First-principles data

## Ba2SrTi3O9 (space group P4mm)
PBEsol results
hole conductivity effective mass (directional harmonic mean): 1.152 mₑ

## MnFe2Pd2Ni7 (space group Pmm2), -0.8% uniaxial strain along [010]
PBE results
electronic density of states near the Fermi level (within about 0.4 eV): 0.831 states/eV per atom
near-E_F spin polarization: -44.34 %
largest local spin magnetic moment μ_spin: 3.489 Bohr magnetons
total energy per atom referenced to zero strain: 0.372 meV atom⁻¹
σ (uniaxial, tension positive): -1.180 GPa

## CaF2 (space group P42/mnm), +3.6% biaxial strain in the (001) plane, other dimensions held
HSE06@PBE results
calculated lowest direct band-gap energy E_dir: 8.688 eV
experiment: unstrained CaF2 (Fm-3m): smallest direct gap = 12.1 eV (far-UV reflectance)

## ZrSSe (space group P-6m2)
vdW-DF-cx results
remark: doubtful: it includes the strain energy of another functional's geometry
formation enthalpy: -1.36 eV/atom

## Ni2SeO (space group P4/mmm)
PBE results
electronic density of states near the Fermi level (within about 0.2 eV): 0.813 states/eV per atom
average electron speed at the Fermi level: 4.408 10⁵ m/s
near-E_F spin polarization: -20.37 %
largest local spin magnetic moment μ_spin: 0.904 Bohr magnetons

## HfZr2TiO8 (space group C222)
PET-OMat-S (machine-learned potential) results
frequency of the lowest Γ-point optical mode (negative values denote imaginary frequencies): 100.5 cm⁻¹

## Fe8Co7Ni (space group P4/mmm), -1% biaxial strain in the (001) plane
PBE results
electronic density of states near the Fermi level (within about 0.4 eV): 0.816 states/eV per atom
near-E_F spin polarization: -60.56 %
largest local spin magnetic moment μ_spin: 2.806 Bohr magnetons
total energy per atom referenced to zero strain: 1.615 meV atom⁻¹
mean in-plane stress (negative in compression): -1.966 GPa

## germanium dioxide (space group C2/c)
PBEsol results
mass per unit volume: 3.687 g/cc
average nearest-neighbor distance ⟨d_NN⟩: 1.737 Å
cell parameter a: 9.183 Å
b lattice parameter: 4.965 Å
c: 9.051 Å
lattice parameter β (conventional cell): 114.0 °
experiment: GeO2 (phase not stated): density = 4.228 g/cm³ (298 K)

## wurtzite aluminum phosphide
LDA results
volume: 20.0 A^3/atom

## VPtSe4 (space group P2/m)
PBE+D3(BJ) results
electronic density of states near the Fermi level (within about 0.2 eV): 0.501 states/eV per atom
near-E_F spin polarization: 60.10 %
largest local spin magnetic moment μ_spin: 1.339 Bohr magnetons

## cristobalite-type boron arsenate (space group I-4), +3% biaxial strain in the (110) plane
PBEsol results
c: 7.013 Å
mass per unit volume: 3.430 g/cc
average nearest-neighbor distance ⟨d_NN⟩: 1.517 Å
d_min(B–first shell): 1.478 Å
first-shell B bond distance (max.): 1.478 Å
perpendicular strain ε_⊥ along the (110) normal: -1.920 %
experiment: unstrained BAsO4 (I-4): density = 3.642 g/cm³; unstrained BAsO4 (tetragonal, I-4): a = 4.459, c = 6.796 Å

## MgAl (space group R-3m)
PET-OMat-S (machine-learned potential) results
frequency of the lowest Γ-point optical mode (negative values denote imaginary frequencies): 143.5 cm⁻¹

## MnPdPtNi (space group Pmmm), on the lattice of MnCoPtNi
PBE results
electronic DOS g(E_F): 0.915 states/eV per atom
average electron speed at the Fermi level: 3.247 10⁵ m/s
near-E_F spin polarization: 8.95 %
largest local spin magnetic moment μ_spin: 3.429 Bohr magnetons

## ordered WS0.75Se1.25 (space group P3m1), +1% biaxial strain in the (0001) plane
GFN1-xTB (tight binding) results
electron effective mass m*: 0.55 mₑ

## YAgTi2O6 (space group Pmn2_1)
r2SCAN results
volume: 11.2 A^3/atom

## SrGeTeS6 (space group P-31m)
PET-OMAD-S (machine-learned potential) results
largest normal-mode wavenumber at the simulation cell's Brillouin-zone center: 349.7 cm⁻¹
E − E(P312 ordering): 60.73 meV atom⁻¹

## wurtzite MgO (space group P63mc)
PBEsol results
frequency of the lowest Γ-point optical mode (negative values denote imaginary frequencies): 190.3 cm⁻¹
ε_∞ (isotropic average): 3.058
static refractive index n(0) averaged over directions: 1.749
refractive index difference n_e − n_o: 0.031
experiment: MgO (Fm-3m): refractive index = 1.71 (infrared, 1-5 um); MgO (phase not stated): electronic permittivity = 2.95 (square of refractive index, labelled sodium D line)

## PtNiGeSi (space group Pmn21)
PBE results
first-shell Ni bond distance (max.): 2.938 Å

## K2HgTiTe4 (space group I-42m), -4.5% biaxial strain in the (001) plane
PBE results
total energy per atom referenced to zero strain: 17.00 meV atom⁻¹
mean in-plane stress (negative in compression): -1.823 GPa

## In4NP2Sb (space group P-4m2), +2.25% shear strain between [001] and [100]
r2SCAN results
remark: doubtful
electronic density of states near the Fermi level (within about 0.2 eV): 0.031 states/eV per atom

## Cu2GaAlS4 (space group I-4)
PBE results
hole conductivity effective mass (directional harmonic mean): 0.526 mₑ

## Heusler Ni2MnSn
AM05 results
volume: 13.4 A^3/atom
experiment: volume = 13.85 Å³/atom (diffraction)

## ZrSiC2 (space group P4/mmm)
PBEsol results
electronic density of states near the Fermi level (within about 0.2 eV): 0.206 states/eV per atom
average electron speed at the Fermi level: 6.965 10⁵ m/s
isotropic shear modulus μ (Hill approximation): 133.7 GPa
Young's modulus (Voigt–Reuss–Hill average): 329.4 GPa
single-crystal elastic constant C11: 477.4 GPa
single-crystal elastic constant C12: 62.16 GPa

## beta-sodium disulfide, +3% biaxial strain in the (11-20) plane, other dimensions held
GW (G₀W₀@PBEsol) results
calculated lowest direct band-gap energy E_dir: 2.750 eV